DFT results

crystal  space group  case  method  remark  result  measured
rocksalt AgBr  Fm$\bar{3}$m, no. 225  under biaxial strain of -0.5% in the (111) plane  PET-MAD-S 1.6+D3(BJ) (machine-learned potential)  without LO-TO splitting  highest Γ-point phonon frequency 89 cm^-1  unstrained AgBr (Fm-3m): highest zone-centre phonon 85 cm⁻¹ (25 K, far-infrared reflection)
BP  Fmm2, no. 42  -  rVV10  -  formation energy from the elements -0.1 eV/atom  BP (cubic, F-43m): formation enthalpy -29 kcal/mol (295 K, from violet phosphorus)
InO$_7$ScZn$_4$  P6$_3$/mmc, no. 194  -  SevenNet-l3i5 (machine-learned potential)  -  formation energy from the elements -1.8 eV/atom  -
Sm3InN  Pm-3m  -  DFT-PBE  -  near-Fermi-level density of states (DOS, window half-width ≈ 0.2 eV) 3.956 states/eV per atom; electron spin polarization in an energy window around E$_F$ 75.23 %; largest atomic spin magnetic moment 5.408 μB  -
BaO$_6$PbZr$_2$  Pmm2, no. 25  -  TPSS  -  calculated band-gap energy 3.4 eV  -
TaNbC2  P-6m2  -  DFT-PBE  -  near-Fermi-level density of states (DOS, window half-width ≈ 0.2 eV) 0.460 states/eV per atom; average v$_F$ 5.775 10⁵ m/s  -
stannite-type Cu$_2$Se$_4$SnZn  -  under biaxial strain of +1% in the (100) plane  DFT-PBEsol  -  V/N 23 Å³ per atom  unstrained Cu2Se4SnZn (I-42m): volume 22.93 Å³/atom (diffraction)
GeMn$_2$Si  P2$_1$, no. 4  -  DFT-PBE  -  V/N 12 Å³ per atom  -
BiSb$_3$Te$_6$  R3m, no. 160  under uniaxial strain of -1% in the [1$\bar{1}$00] direction  PBE+D3(BJ)  -  average transverse strain 0.326 %  -
α-Zr  P63/mmc  -  PET-OMAD-S (machine-learned potential)  -  min. optical phonon freq. at Γ (imag. as negative) 66.16 cm^-1  -
2H-S$_2$W  P6$_3$/mmc, no. 194  -  HSE06@PBE  -  calculated lowest direct bandgap 2.276 eV  smallest direct gap 2.0 eV (300 K, A exciton transition energy, exciton binding not added)
InNaO  P4/mmm, no. 123  -  DFT-r2SCAN  -  V/N 17 Å³ per atom  -
In3Ga2P2As3  R3m  +0.5% biaxial strain in the (0001) plane  DFT-PBEsol  -  strain-induced change in total energy 0.538 meV atom⁻¹; direction-averaged in-plane stress σ$_{ip}$ (positive for tension) 0.668 GPa  -
Li$_2$MgMn$_3$O$_8$  R$\bar{3}$m, no. 166  -  DFT-PBEsol  -  calculated band-gap energy 0.9 eV  -
Cd$_2$SeTe  P3m1, no. 156  under biaxial strain of +1.5% in the (0001) plane  DFT-PBE  -  min. optical phonon freq. at Γ (imag. as negative) 31.36 cm^-1  -
Ga5Al3N8  P3m1  +1% uniaxial strain along [1-100], other dimensions held  DFT-PBEsol  -  mean distance to the closest neighbouring atom 1.922 Å; shortest Al–neighbor distance in the first coordination shell 1.900 Å; longest center-to-vertex distance in the Al coordination polyhedron 1.923 Å  -
AlC$_4$SiTi$_6$  P$\bar{6}$m2, no. 187  -  DFT-PBE  -  lattice parameter a 3.077 Å; unit-cell parameter c 18.18 Å; ρ$_{calc}$ 4.347 g cm⁻³; mean distance to the closest neighbouring atom 2.221 Å  Ti3Si0.5Al0.5C2 (alloy, P63/mmc): density 4.35 g/cm³ (polycrystal, 298 K)
Sr2TiBiO6  Fm-3m  on the lattice of Sr2AlBiO6  AM05  -  near-Fermi-level density of states (DOS, window half-width ≈ 0.2 eV) 0.175 states/eV per atom  -
Li2MnP2O8  C2/c  -  DFT-r2SCAN  -  largest atomic spin magnetic moment 2.900 μB  -
VNiCu  Imm2  -  WC  -  electronic DOS g(E$_F$) 0.683 states/eV per atom; average v$_F$ 3.539 10⁵ m/s  -
Ag$_2$AlAsCo$_2$  P3m1, no. 156  under uniaxial strain of +1.5% in the [0001] direction  DFT-PBE  -  near-Fermi-level density of states (DOS, window half-width ≈ 0.2 eV) 0.727 states/eV per atom; strain-induced change in total energy 0.738 meV atom⁻¹; uniaxial normal stress (compression negative) 0.739 GPa  -
CrNi$_2$O$_9$P$_2$  Iba2, no. 45  -  PBE+U  -  largest atomic spin magnetic moment 2.300 μB  -
N$_8$PbSi$_5$  R$\bar{3}$m, no. 166  -  DFT-PBEsol  doubtful  mean clamped-ion dielectric constant 6.320; polarization-averaged long-wavelength refractive index 2.514  -
PbSrNb2O6  P4/mmm  +2.4% biaxial strain in the (001) plane  DFT-r2SCAN  -  near-Fermi-level density of states (DOS, window half-width ≈ 0.2 eV) 0.313 states/eV per atom; direction-averaged in-plane stress σ$_{ip}$ (positive for tension) 8.142 GPa  -